Computed values

NbFeAs (P-62m) / GGA-PBEsol (remark: not the ground state) / electronic density of states near the Fermi level (within about 0.2 eV): 0.835 states/eV per atom / spin polarization ratio near the Fermi energy: 18.60 % / polycrystalline shear modulus in the Voigt-Reuss-Hill approximation: 95.69 GPa / modulus of elasticity (Hill average): 252.1 GPa / elastic stiffness c11: 350.2 GPa / elastic stiffness c12: 154.4 GPa
In$_4$NP$_2$Sb (P3m1), ordered, space group P3m1, 20% unlike pairs / MACE-MPA-0 (machine-learned potential) / relative energy taking the P3m1 atomic ordering with 40% unlike-species pairs as zero: 3.202 meV per atom
MoRu$_6$Co (Cmm2), [010] axis strained uniaxially by -0.8% / r²SCAN / atomic volume: 13.4 Å3/atom
CTe$_2$ (Pbcn) / PET-OMat-S+D3(BJ) (machine-learned potential) / lowest zone-center optical phonon frequency (negative if imaginary): 18.82 1/cm
B6P3AsSb2 (P3m1) / GGA-PBEsol (remark: without LO-TO splitting) / ω$_{max}$(Γ): 794 1/cm
Sr3PbSn2O9 (P-3m1), on the lattice of Ba3PbSn2O9 / r²SCAN / calculated smallest valence-to-conduction band gap at the same k-point: 0.564 eV
Ba4Rh2Au2CN (I4/mmm) / GGA-PBEsol / elastic stiffness c33: 255.9 GPa / elastic stiffness c44: 14.58 GPa / Poisson's ratio from the Hill-averaged bulk and shear moduli: 0.311 / longitudinal acoustic velocity (polycrystalline average): 3.571 km/s / v$_t$ (polycrystal): 1.869 km/s / θ$_D$^el: 214.5 K
Heusler MnCo$_2$Ge, (001) plane strained biaxially by +3% / HSE / net magnetization: 1.57 Bohr magnetons per atom [observed: unstrained MnCo2Ge (Fm-3m): saturation moment per atom 1.27 μB (magnetisation measurement)]
HfNb2Si2C5 (R3m), -4.5% biaxial strain in the (0001) plane / PET-OMAD-S (machine-learned potential) / atomic volume: 12.1 Å3/atom
VCuO$_2$ (P6$_3$/mmc) / GGA-PBEsol / electronic density of states near the Fermi level (within about 0.2 eV): 0.520 states/eV per atom / spin polarization ratio near the Fermi energy: 9.35 % / largest local spin magnetic moment μ$_{spin}$: 0.218 μ_B
ordered Sn$_{0.25}$Si$_{0.75}$O$_2$ (Cmmm) / GGA-PBEsol / atomic volume: 8.9 Å3/atom
Ti$_3$RuFe$_2$Ge$_3$ (Ima2) / GGA-PBE / largest local spin magnetic moment μ$_{spin}$: 0.000 μ_B
C$_{10}$H$_6$S$_2$ (P-1) / rVV10 / E$_{form}$: -0.04 eV per atom
Ti₂TaMoCu₂ (P4mm) / HSE12s / atomic volume: 15.1 Å3/atom
Mn3Ge (P63/mmc), at 4 GPa / r²SCAN (remark: doubtful: the run may have ended in a false, metastable or unconverged electronic or spin state) / electronic density of states near the Fermi level (within about 0.2 eV): 0.796 states/eV per atom / spin polarization ratio near the Fermi energy: -17.79 % / largest local spin magnetic moment μ$_{spin}$: 1.912 μ_B [observed: Mn3Ge (hexagonal, breathing kagome, P63/mmc) at ambient pressure: ordered moment 2.2 μB (for Mn, 10 K, polarized neutron diffraction)]
Co$_2$Ni$_2$Cu$_3$ (Imm2), at a pressure of 16 GPa / HSE / electronic density of states near the Fermi level (within about 0.2 eV): 0.331 states/eV per atom / spin polarization ratio near the Fermi energy: -32.76 % / largest local spin magnetic moment μ$_{spin}$: 2.162 μ_B
Ti10B5CSi4 (Pm), -0.5% uniaxial strain along [100] / r²SCAN+D3(BJ) / electronic density of states near the Fermi level (within about 0.4 eV): 0.435 states/eV per atom / strain-induced change in total energy: 0.217 meV per atom / tension-positive uniaxial stress: -0.809 GPa
Ge3SeS5 (R3) / HSE06+D3(BJ) / calculated smallest valence-to-conduction band gap at the same k-point: 1.527 eV
SrMnGa (P4/nmm) / r²SCAN / net magnetization: 1.28 Bohr magnetons per atom
Ti2Ta5 (R-3m) / EAM (force field) / K$_0$: 157 GPa
C$_3$H$_3$BrN$_2$O$_3$ (P2$_1$/m), (001) plane strained biaxially by +1% / r²SCAN+rVV10 / atomic volume: 11.6 Å3/atom
Cu$_2$GeSeS$_2$ (Cc) / r²SCAN / E$_{form}$: -0.37 eV per atom
Fe5Al3 (Cmmm), -1.5% uniaxial strain along [001] / GGA-PBEsol / atomic volume: 11.0 Å3/atom
Ni$_3$Co$_3$Ga$_2$ (Pmmm), (001) plane strained biaxially by +3.6% / TASK / electronic density of states near the Fermi level (within about 0.2 eV): 0.911 states/eV per atom / spin polarization ratio near the Fermi energy: -61.06 % / largest local spin magnetic moment μ$_{spin}$: 1.893 μ_B